Computed values

According to PET-OMat-S (machine-learned potential), GeSiN2O (#4) has an atomic volume of 13.2 Å³/atom.
At the SevenNet-0 (machine-learned potential) level, K2AuInI6 (#123) shows an atomic volume of 42.1 Å³/atom.
At the MACE-MPA-0 (machine-learned potential) level, MnCoSb4 (#10) shows an atomic volume of 21.2 Å³/atom.
At the WC level, V2MoRu (#225) shows an atomic volume of 13.6 Å³/atom.
At the LDA level, Hf2ZrSiO8 (Cm) shows an atomic volume of 11.8 Å³/atom.
When PtSb2 (Pa-3) is measured, the volume is 22.28 Å³/atom (diffraction). At the LDA level, platinum diantimonide (#164) shows an atomic volume of 23.0 Å³/atom.
At the rev-vdW-DF2 level, manganese phosphorus trisulfide (#12) shows an atomic volume of 19.9 Å³/atom.
According to PET-OMat-S (machine-learned potential), MnFe3Co2Ni2 (#69) ((001) biaxial strain, ε = +2%) has an atomic volume of 11.9 Å³/atom.
At the MACE-MPA-0 (machine-learned potential) level, Fe2Ni (I4/mmm) (-0.8% biaxial strain in the (001) plane) shows an atomic volume of 11.5 Å³/atom.
At the SevenNet-0 (machine-learned potential) level, BaCaBi (#139) shows an atomic volume of 39.4 Å³/atom.
According to PBE, Zr3MoN4 (#187) has an atomic volume of 11.6 Å³/atom.
According to PBE, Ta2WOs (#225) has an atomic volume of 16.5 Å³/atom.